DFT results

Mn₄AsCl₅ (space group P1̄) by r²SCAN+U+rVV10 -> volume 23.4 Å³/atom
wurtzite MgS (space group P63mc) by r²SCANh -> volume 22.6 Å³/atom; vs lab value: MgS (Fm-3m): volume = 17.61 Å³/atom (diffraction)
Au₂Se (space group Pn3̄m) by PBE -> net moment 0.00 μB/atom
NiPdSi (space group Pnma), nonmagnetic calculation by r2SCAN -> energy of formation -0.63 eV/atom
Ba₂ZnS₃ (space group C2/m) by r2SCAN -> volume 27.6 Å³/atom; vs lab value: Ba2ZnS3 (Pnma): volume = 26.74 Å³/atom (diffraction)
Ni₂ZnAl (space group Fm3̄m) by the RPA on formation and cohesion (on PBEsol's orbitals) -> formation energy by the RPA -0.41 eV per atom
La₂InSe₄Cl (space group Pbam), gap: HSE06, wavelength: 589, thickness: 500 by r²SCAN+rVV10 with independent particles and HSE06's gap, at long wavelengths -> long-wave refractive index by independent particles 2.87, long-wave birefringence by independent particles 0.020
LuAl₃Se₆ (space group P622) by HSE06 -> calculated least direct gap 3.69 eV